| Crystal | Space group | Case | experiment | Functional | Remark | Result |
|---|---|---|---|---|---|---|
| Al₂ScYN₄ | No. 10 | biaxial ε∥ = -1%, (001) plane | - | DFT-LDA | without LO-TO splitting | highest zone-center phonon 705 cm⁻¹ |
| cadmium monosulfide | No. 186 | +0.75% [0001] uniaxial strain | unstrained CdS (F-43m): volume = 24.81 Å³/atom (diffraction) | Stillinger-Weber (force field) | - | volume 24.9 Å³ per atom |